First-principles data

Cd8Ge2SiSn (I4/mmm, no. 139); optB88-vdW (remark: doubtful: it includes the strain energy of another functional's geometry); E_f: 0.17 eV per atom
AuO2 (Fd-3m); r2SCAN+rVV10 (remark: doubtful); DOS within ~0.4 eV of EF: 0.896 states/eV per atom
CrB-type vanadium monoboride (Cmcm, no. 63); r2SCAN; ρ_calc: 5.703 g/cm^3; average nearest-neighbor distance: 2.007 Å; unit-cell parameter a: 3.033 Å; unit-cell edge length b: 8.012 Å; unit cell dimension c: 2.960 Å; average V-site bond length (7 nearest neighbors): 2.251 Å [expt.: density = 5.62 g/cm³ (X-ray density), a = 3.059, b = 8.046, c = 2.971 Å (polycrystal, X-ray diffraction, on the paper's own axes)]
ClNTi2 (P-6m2, no. 187); PET-OMAD-S (machine-learned potential) (remark: without LO-TO splitting); highest Γ-point phonon frequency: 487 1/cm
CuAu-ordered Ga0.5Al0.5As (P-4m2, no. 115); PBEsol; mean atomic volume: 23.0 Å³/atom
Ba2O6SnZr (Fm-3m, no. 225); PBEsol; G_Hill: 94.84 GPa; Hill-averaged Young's modulus: 237.4 GPa; elastic stiffness coefficient c11: 299.4 GPa; elastic stiffness coefficient c12: 89.03 GPa; elastic stiffness coefficient c44: 88.52 GPa
SnSiO4 (P63mc); PBEsol; me*: 0.48 m0
ruthenium aluminide (P4/mmm, no. 123), with the lattice vectors of RuNi; SevenNet-0 (machine-learned potential) (remark: without LO-TO splitting); highest Γ-point phonon frequency: 395 1/cm
Ge7Sn5 (C2, no. 5); MACE-MPA-0 (machine-learned potential); mean atomic volume: 25.7 Å³/atom
BiTaO4 (Cmmm); HSE06@PBE; calculated VBM–CBM gap: 3.07 eV [expt.: BiTaO4 (phase not stated): band gap = 2.7 eV]
B2GaN3 (Imm2, no. 44); GW (G0W0@PBEsol); calculated minimum direct energy gap: 4.572 eV
AsGePZn (P3m1, no. 156); HSE06; calculated VBM–CBM gap: 0.00 eV
AlMn8Nb2V (P3m1, no. 156); PBE; maximum spin magnetic moment on a single atom: 0.990 μB
Ge5Si9 (R3m), +3% biaxial strain in the (10-10) plane; MACE-MPA-0 (machine-learned potential); mean atomic volume: 22.3 Å³/atom
NiO (R-3m); CHGNet 0.3.0 (machine-learned potential); G_Hill: 40.79 GPa; Hill-averaged Young's modulus: 111.3 GPa; Poisson's ratio (Hill): 0.364; longitudinal sound velocity vl (polycrystalline): 5.390 km/s; S-wave velocity of the polycrystalline material: 2.490 km/s; Debye temperature from elastic constants: 395.3 K [expt.: shear modulus = 89.5 GPa (trigonal, single crystal, 300 K, Hill average from single-crystal constants, ultrasonic pulse), Young's modulus = 231.9 GPa (single crystal, 298 K, Voigt-Reuss-Hill average of measured pseudocubic elastic constants), Poisson's ratio = 0.28 (single crystal, 298 K, Voigt-Reuss-Hill average of measured pseudocubic elastic constants), longitudinal speed of sound = 6.58 km/s (trigonal, single crystal, 296 K, Hill average from single-crystal constants, ultrasonic pulse), transverse speed of sound = 3.614 km/s (trigonal, single crystal, 300 K, Hill average from single-crystal constants, ultrasonic pulse), Debye temperature = 571.8 K (trigonal, single crystal, 300 K, from elastic constants, ultrasonic pulse)]
AgCd (Fd-3m, no. 227); LDA; DOS within ~0.2 eV of EF: 0.242 states/eV per atom; average electron speed at the Fermi level: 15.11 10⁵ m/s
delafossite AgInO2 (R-3m); PBE; ρ_calc: 6.882 g/cm^3; average nearest-neighbor distance: 2.127 Å; unit-cell parameter a: 3.340 Å; unit cell dimension c: 19.09 Å; average Ag-site bond length (2 nearest neighbors): 2.098 Å [expt.: a = 3.276, c = 18.875 Å (3-layer polytype, powder X-ray diffraction)]
Al4Cu3Ni (P4/mmm, no. 123), -0.75% (110) biaxial strain; PBEsol; εzz (z normal to the (110) plane): 0.549 %
GaLiMg2 (Fm-3m, no. 225); PBE; DOS within ~0.2 eV of EF: 0.291 states/eV per atom; average electron speed at the Fermi level: 7.012 10⁵ m/s; G_Hill: 20.33 GPa; Hill-averaged Young's modulus: 52.16 GPa; elastic stiffness coefficient c11: 51.35 GPa; elastic stiffness coefficient c12: 34.29 GPa
Al10Fe2Sc (Cmcm, no. 63); PBE; maximum spin magnetic moment on a single atom: 0.000 μB
CuFOSr (P4/nmm, no. 129); PBE; E_f: -1.99 eV per atom
BiO6Sr2Ta (P4/mmm, no. 123); PBEsol; DOS within ~0.2 eV of EF: 0.092 states/eV per atom
GaAl2B2N5 (Cm), +2% uniaxial strain along [001], other dimensions held; PBEsol (remark: doubtful); hole effective mass mh* harmonically averaged over directions: 0.809 m0
antiperovskite InNSc3 (Pm-3m, no. 221); PBEsol; E_f: -1.24 eV per atom